First-principles data

Ru3HgC (Pm-3m), -3% uniaxial strain along [110], other dimensions held by PBE → density of states within about 0.2 eV of the Fermi level 1.294 states/eV per atom, energy relative to the unstrained cell 15.06 meV/atom, uniaxial stress, positive in tension -12.55 GPa
Ag2Cl (P-3m1) by r2SCAN → volume 19.4 Å³/atom
nickeline (nickel arsenide) (P63/mmc), (0001)-plane biaxial strain: -1.6% by PBE (remark: without LO-TO splitting) → highest zone-center phonon frequency 258 cm-1
ordered Mg0.5Zn0.5S0.5Se0.5 (P3m1), (0001)-plane biaxial strain: +2.4% by PBEsol → static dielectric constant 8.8
yttrium(III) oxide (Y2O3) (P-3m1), in the unit cell of La2O3 by PBEsol → lowest optical phonon at the zone centre (negative if imaginary) -71.53 cm⁻¹, mean electronic relative permittivity 4.498, long-wavelength refractive index (mean over directions) 2.121, birefringence (extraordinary less ordinary index) -0.008; vs experimental value: unstrained Y2O3 (Ia-3): electronic permittivity = 3.7 (from n squared), refractive index = 1.87 (at 5000 nm)
PdAu (R-3m), +1.6% biaxial strain in the (0001) plane by PBE → lowest optical phonon at the zone centre (negative if imaginary) 84.92 cm⁻¹
La2ZrTiO7 (Cmc21), +2% axial strain in the [100] direction by PBEsol → volume 13.6 Å³/atom
ordered Hg0.25Zn0.75Te (Amm2), -3% axial strain in the [010] direction by HSE06@PBE → calculated smallest direct gap 1.429 eV
ordered Ru2Ge0.5Si0.5 (P-6m2), in the unit cell of Ni4GeSi by PBEsol → mean distance to the nearest neighbour 2.329 Å, mean distance from the Ru site to its first shell of neighbours 2.529 Å
barium aluminum tantalate (Ba2AlTaO6) (P4/mmm), (001)-plane biaxial strain: -2% by RPBE (remark: doubtful) → mean electron effective mass 0.41 m_e
SrCaRu2O6 (I-42m), +3% uniaxial strain along [110], other dimensions held by PBEsol → net magnetic moment 0.30 μB/atom
FeMnNi2 (F-43m) by PBEsol (remark: not the ground state; doubtful) → density of states within about 0.2 eV of the Fermi level 0.981 states/eV per atom
Fe6PtNi (P4/mmm) by LDA → net magnetic moment 2.10 μB/atom
IrCoNi2Si4 (Pm), (001)-plane biaxial strain: -2.4% by PBEsol → volume 12.1 Å³/atom
TaMoCo6 (P4/mmm), at 10 GPa by EAM (force field) → volume 11.7 Å³/atom
Ga2Te2ClI, sheet, +0.75% biaxial strain in its plane by PBEsol (remark: doubtful: the k-points may have missed a band edge, or a crossing of bands) → mean electron effective mass 0.32 m_e
PdNiGe (P63/mmc) by LDA → formation energy -0.22 eV/atom
CrNbC (P2/m) by PBE (remark: doubtful: it includes the strain energy of another functional's geometry) → formation energy -0.28 eV/atom
AgCuAl (C2/m), +3% biaxial strain in the (001) plane by PBEsol+D3(BJ) → calculated band gap 0.00 eV
LiNbO3-type lithium tantalate by PBE → calculated smallest direct gap 3.676 eV; vs experimental value: smallest direct gap = 4.9 eV (298 K)
BFN (Ba2FeNbO6) (I4/mmm) by HSE06 → calculated band gap 2.60 eV
TiTaMo2 (Imm2), (100)-plane biaxial strain: +3% by PBEsol → calculated band gap 0.00 eV
RbCrMo2O8 (P-3) by r2SCAN → largest spin moment on one atom 2.810 μB
barium metal-I by PW91 → elastic constant C44 10.53 GPa, Poisson's ratio (Hill average) 0.235, longitudinal speed of sound in a polycrystal 2.147 km/s, transverse speed of sound in a polycrystal 1.264 km/s, elastic Debye temperature 105.0 K; vs experimental value: C44 = 9.5 GPa (single crystal), Poisson's ratio = 0.28 (bcc, polycrystal, derived from measured elastic moduli), longitudinal speed of sound = 2080 m/s, or 2.08 km/s (295 K), transverse speed of sound = 1.28 km/s, Debye temperature = 110.15 K